| compound | symmetry | system | functional | remark | volume [A^3/atom] | lab value |
|---|---|---|---|---|---|---|
| zinc-blende CdSe | - | biaxial ε∥ = +2%, (110) plane | bond-order (force field) | - | 28.2 | unstrained CdSe (P63mc): volume = 28.05 Å³/atom (diffraction) |
| NiAs-type ScTe | P6_3/mmc | biaxial ε∥ = -1%, (11-20) plane | MACE-MPA-0 (machine-learned potential) | - | 25.4 | - |
| CdZnSeTe | Pmm2 | biaxial ε∥ = +1%, (001) plane | DFT-PBEsol | - | 28.2 | - |
| TiCoSi | P-62m | - | SCAN+rVV10 | - | 12.6 | - |
| Sc2CuSn | P4/mmm | - | SevenNet-0 (machine-learned potential) | doubtful: it relaxed to a cell whose proportions differ from the given one's by over 8% | 20.2 | - |
| Cu3AsTe4 | I-42m | uniaxial [100] strain of -1% | PET-OMat-S (machine-learned potential) | - | 27.1 | - |
| CaMgPt2Al | I-4m2 | - | PET-OMAD-S (machine-learned potential) | - | 19.2 | - |
| Nb2RhNiCu2Al2 | P-4m2 | - | r2SCAN+rVV10 | - | 13.9 | - |